Simulation summary

At the DFT-LDA level, Ni substituting for Se (site 2 of 3) in ZrSe3 [P21/m] (1 in 24) (remark: doubtful: it includes the strain energy of another functional's geometry) shows an energy of substitution of 1.0 eV. According to r2SCAN meta-GGA, a neutral In-on-V antisite (3-fold site) in V3InC2 [P63/mmc] (48-atom cell) has an average outward displacement of the defect's nearest neighbors of 0.109 Å and a largest atomic shift in the host crystal of 0.172 Å. At the TASK level, the (010) surface of In$_3$Ga$_2$P$_5$ [Imm2, no. 44] (10.1-Å-thick slab) shows an E$_{vac}$ − E$_{CBM}$ of 3.2 eV. According to HISS, a W-for-Al substitution (6-fold site) in δ-Pd$_2$Al$_3$ (x_W = 5.56%) has a density of states within about 0.4 eV of the Fermi energy of 0.264 states/eV per atom. According to r2SCAN meta-GGA, a neutral Ru-on-Th antisite in ThRuSi3 [I4mm] (25-atom cell) has a density of states within about 0.4 eV of the Fermi energy of 0.352 states/eV per atom. According to HSE06 hybrid DFT, Ag$_3$GeTe$_4$ [Pmn2$_1$, no. 31] has a density of states within about 0.4 eV of the Fermi energy of 0.384 states/eV per atom. At the PET-MAD-S 1.6 (machine-learned potential) level, the neutral Mg vacancy in Mg$_2$ScCu$_9$ [C2/m, no. 12] (relative to the pure elements, supercell of 36 atoms) shows a formation enthalpy of 2.0 eV. According to HSE06 hybrid DFT, SnGe$_4$ [I4$_1$/a, no. 88] has a density of states within about 0.4 eV of the Fermi energy of 0.012 states/eV per atom. At the r2SCAN meta-GGA level, TiIrZn2 [P21/m] shows a formation energy from the elements of -0.5 eV per atom. According to r²SCAN+SOC, Ba$_2$SrCl$_6$ [Immm, no. 71] has a V/N of 31 A^3/atom. According to HSE06+D3(BJ), Si substituting for P (next to 4 Se) in AlPS2Se2 [P222] (1 in 4) has a theoretical largest energy gap near the Fermi level of 2.406 eV and a theoretical HOMO-LUMO gap of 0.000 eV. At the HSE12s level, the (10-10) surface of Ba2LaAg6 [P6/mmm] (14.4 Å film) shows a density of states within about 0.2 eV of the Fermi energy of 0.548 states/eV per atom. At the HSE06 hybrid DFT level, the (100) surface of AcZnAsO [P4/nmm, no. 129] (8.3-Å-thick slab) shows an ionization potential of 3.9 eV. At the BEEF-vdW level, a S-for-Te substitution (site 6 of 7) in Mo$_3$VSeTe$_7$ [P3m1, no. 156] (on 1 of 21 sublattice sites) shows a net spin magnetisation per cell of 2.945 Bohr magnetons and a largest local spin magnetic moment μ$_{spin}$ of 1.020 Bohr magnetons. At the HSE06 hybrid DFT level, the (100) surface of HfTi$_4$MoN$_6$ [C2/m, no. 12] (9.1-Å-thick slab) shows a work function φ of 3.4 eV. Measurements on undoped Mg2PN3 (Cmc21) find a band gap of 5.0 eV (powder, diffuse reflectance). According to DSH, a Se-for-P substitution in Mg$_2$PN$_3$ [Cmc2$_1$, no. 36] (on 1 of 6 sublattice sites) (remark: doubtful) has a theoretical largest energy gap near the Fermi level of 3.034 eV. According to HSE06 hybrid DFT, a neutral Se vacancy (site 3 of 6) in Rb2Si2Se5 [C2/c] (36-atom cell) has a theoretical largest energy gap near the Fermi level of 3.468 eV and a theoretical HOMO-LUMO gap of 3.468 eV. According to MEAM (force field), CoCu [P4/nmm, no. 129] (remark: without LO-TO splitting) has a highest-frequency Γ mode without LO–TO splitting of 250 1/cm. According to HSE06 hybrid DFT, the neutral Te vacancy (next to 3 Be and 1 Zn) in MgBeZnTe$_3$ [P3m1, no. 156] (24-site supercell) has an average outward displacement of the defect's nearest neighbors of 0.003 Å and a largest atomic shift in the host crystal of 1.578 Å. According to r2SCAN meta-GGA, a neutral In-on-Sb antisite defect (site 1 of 2) in In$_4$GaAs$_2$Sb$_3$ [I$\bar{4}$m2, no. 119] (30-site supercell) has an average outward displacement of the defect's nearest neighbors of -0.021 Å and a largest atomic shift in the host crystal of 0.100 Å. At the DFT (PBEsol) level, Hf$_5$Fe$_4$Al [P4/mmm, no. 123] shows a density of states within about 0.4 eV of the Fermi energy of 0.627 states/eV per atom, a spin polarization near the Fermi level of 27.11 % and a largest local spin magnetic moment μ$_{spin}$ of 0.640 Bohr magnetons. At the SevenNet-l3i5+D3(BJ) (machine-learned potential) level, a S-for-O substitution (next to 1 Ge, 1 Hf and 1 Si) in HfGeSi$_2$O$_8$ [Cmm2, no. 35] (on 1 of 16 sublattice sites) shows an energy of substitution of 4.5 eV. According to DFT (PBEsol), the (110) surface of half-Heusler TaCoSn [F-43m] (8.3 Å film) has a surface formation energy of 2.5 J/m2. At the r2SCAN meta-GGA level, the (11$\bar{2}$0) surface of V$_2$CS [R$\bar{3}$m, no. 166] (4.6-Å-thick slab) shows a work function φ of 4.2 eV. At the r²SCAN+D3(BJ) level, NaH2I [P21/m] (remark: doubtful) shows an orientationally averaged effective hole mass (harmonic average) of 1.287 m₀. According to MACE-MPA-0 (machine-learned potential), AgIn4 [I4/mmm] has a lowest optical phonon frequency at Γ (imaginary shown as negative) of 12.12 1/cm. According to r²SCAN+D3(BJ), a neutral vanadium-on-Nb antisite defect in NbVGe₂Sb₂ [P4mm, No. 99] (24-atom host supercell) has a density of states within about 0.4 eV of the Fermi energy of 0.283 states/eV per atom. According to HSE06 hybrid DFT, Ge substituting for Sb in Ba2ScSbO6 [Fm-3m] (1 in 4) (remark: doubtful) has a net spin magnetisation per cell of 1 Bohr magnetons. At the HISS level, the (001) surface of LaSeO$_3$F [P2$_1$/m, no. 11] (6.7-Å-thick slab) shows an E$_{vac}$ − E$_{CBM}$ of 0.8 eV. At the HSE06 hybrid DFT level, a neutral interstitial O atom in Hf$_5$ZrN$_5$ [C2/m, no. 12] (44-site supercell) shows a density of states within about 0.4 eV of the Fermi energy of 0.280 states/eV per atom. According to DFT (PBEsol), a neutral U vacancy in UPS [P4/nmm] (24-atom cell) has a density of states within about 0.4 eV of the Fermi energy of 1.442 states/eV per atom, a spin polarization near the Fermi level of 58.31 %, a net spin magnetisation per cell of 11.51 Bohr magnetons and a largest local spin magnetic moment μ$_{spin}$ of 1.569 Bohr magnetons. At the HSE06+D3(BJ) level, a 2D sheet of Ca$_2$HgBr$_6$ [C2/m, no. 12] (thickness of 3 layers) shows a theoretical band gap of 3.2 eV.